Simulation summary

Calculations on AgInTe₂ (P2₁) with DFT-LDA yield a formation energy of -0.13 eV/atom. Experiment gives AgInTe2 (I-42d) a formation enthalpy of -123 kJ/mol.
With GGA-PBEsol, we obtain for PdSn3 (Pmmn) (+1% biaxial strain in the (001) plane) an energy relative to the unstrained cell of 0.857 meV/atom and a mean in-plane stress, positive in tension of 0.633 GPa.
Calculations on Ag₃CuRu₂ (Amm2) (-0.75% biaxial strain parallel to (001)) with DFT-LDA yield a density of states within about 0.2 eV of the Fermi level of 1.328 states/eV per atom and a largest spin moment on one atom of 0.003 μB.
Calculations on O3-NaCoO2 (R-3m) with GGA-PBEsol yield a density of 5.099 g/cm³, a mean distance to the nearest neighbour of 2.023 Å, a lattice constant a of 2.891 Å, a lattice constant c of 15.38 Å and a mean distance from the Na site to its 6 nearest neighbours of 2.314 Å. Experimentally, it has a = 2.88, c = 15.58 Å (rhombohedral, ABCABC oxygen packing, powder).
Calculations on Mn₆CN₂ (P3̄1m) (under 10 GPa) with mBEEF (remark: doubtful) yield a volume of 9.5 Å³/atom.
With HSE06 hybrid DFT, we obtain for TlF (Fm3̄m) a theoretical band gap of 2.99 eV.
With PET-OMat-S (machine-learned potential), we obtain for Lu₃Pb₇ (Cmmm) a shear modulus (Hill average) of 21.69 GPa, a Young's modulus (Hill average) of 56.94 GPa, a Poisson's ratio (Hill average) of 0.313, a longitudinal speed of sound in a polycrystal of 2.625 km/s, a transverse speed of sound in a polycrystal of 1.370 km/s and an elastic Debye temperature of 149.6 K.
With HSE06 hybrid DFT, we obtain for Ti₂Pd₂GaSb (Ama2) a theoretical band gap of 0.87 eV.
Calculations on K2VCl3F (Immm) (spins alternating (110) planes) with GGA-PBEsol yield a net magnetic moment of 0.00 μB/atom.
With HSE06 hybrid DFT, we obtain for YScS (P4/nmm) a theoretical band gap of 0.00 eV.
With DFT-LDA, we obtain for Li3N (P6/mmm) (+2% biaxial strain in the (0001) plane) a volume of 11.2 Å³/atom. Measurements on unstrained Li3N (P6/mmm) find a volume of 11.36 Å³/atom (diffraction).
With AM05, we obtain for InSbF₆ (R3̄) a mean electron effective mass of 0.86 m_e.
Calculations on C₁₂H₉NOS₂ (P2₁/c) (under 1 GPa) with rVV10 (remark: doubtful: the cell isn't fully relaxed) yield a mean electron effective mass of 3.36 m_e.
Calculations on Li2YbYF8 (I-4) with r2SCAN meta-GGA yield a mean electron effective mass of 0.62 m_e.
Calculations on GaFe (Pm3̄m) with RPA@PBEsol (remark: doubtful: it includes the strain energy of another functional's geometry) yield a formation energy of -0.07 eV/atom.
With DFT-LDA, we obtain for BaIn₃ (Pm3̄m) a formation energy of -0.30 eV/atom.
Calculations on CsNaCd₂Sb₂ (P3̄m1) (-3% axial strain in the [11̄00] direction) with r2SCAN meta-GGA yield a volume of 32.6 Å³/atom.
Calculations on Ir₄AgCu (Amm2) (+1.2% axial strain in the [010] direction) with r2SCAN meta-GGA yield a lattice constant a of 4.472 Å, a lattice constant b of 8.142 Å, a lattice constant c of 4.740 Å, a density of 18.09 g/cm³, a mean distance to the nearest neighbour of 2.637 Å and a shortest distance from Ag to its first shell of neighbours of 2.687 Å.
With WC, we obtain for CoNi₅In₂ (I4/mmm) a net magnetic moment of 0.33 μB/atom.
Calculations on PtBr₃ (P321) with GGA-PBEsol yield a volume of 26.4 Å³/atom. In experiments on PtBr3 (R-3), the volume is 27.06 Å³/atom (diffraction).
With HSE06 hybrid DFT, we obtain for BeTl2SiTe4 (Fmm2) a theoretical band gap of 0.56 eV.
With r2SCAN meta-GGA, we obtain for L12 TiRh₃ (+3.6% biaxial strain parallel to (110)) a density of 10.06 g/cm³, a mean distance to the nearest neighbour of 2.651 Å, a shortest distance from Ti to its first shell of neighbours of 2.651 Å, a longest distance from Ti to its first shell of neighbours of 2.802 Å and a strain normal to the (110) plane of -1.999 %. In the lab, unstrained TiRh3 (Pm-3m) shows a density of 10.51 g/cm³.
With GGA-PBEsol, we obtain for Ga6AsP5 (C222) (+0.8% uniaxial strain along [010]) an energy relative to the unstrained cell of 0.351 meV/atom and a uniaxial stress, positive in tension of 0.764 GPa.
Calculations on Ni₃Ag₂PtCu₉ (Cm) with vdW-DF-C09 yield a density of states within about 0.4 eV of the Fermi level of 0.670 states/eV per atom.
Calculations on CrRu2 (C2/m) (-1.2% biaxial strain in the (001) plane) with r2SCAN meta-GGA yield a lattice constant a of 9.486 Å, a lattice constant b of 2.637 Å, a lattice constant c of 6.296 Å, a density of 11.06 g/cm³, a mean distance to the nearest neighbour of 2.552 Å and a shortest distance from Ru to its first shell of neighbours of 2.543 Å.
With GGA-PBEsol, we obtain for SnHg₂Be₃Se₆ (C2) a mean electron effective mass of 0.39 m_e.
Calculations on Cu (Fm3̄m) with GFN1-xTB (tight binding) yield a volume of 14.0 Å³/atom. In experiments on it, the volume is 11.81 Å³/atom (diffraction).
Calculations on KNdO₂ (R3̄m) (+1% biaxial strain parallel to (101̄0)) with r2SCAN meta-GGA yield a net magnetic moment of 0.75 μB/atom.
With HISS, we obtain for In5GaAs4Sb2 (P3m1) a theoretical band gap of 0.00 eV.
Calculations on fergusonite LuNbO4 (C2/c) (+4.5% biaxial strain in the (001) plane) with GAM yield a theoretical band gap of 3.80 eV.
Calculations on Ta₃Fe₂Au (P4/mmm) with GGA-PBEsol yield a formation energy of -0.12 eV/atom.
With OFR2, we obtain for Nb₂CSe₂ (R3̄m) (remark: doubtful: the average over energy may be far from the value at the Fermi level itself, and can even change the other way) a density of states within about 0.2 eV of the Fermi level of 0.231 states/eV per atom.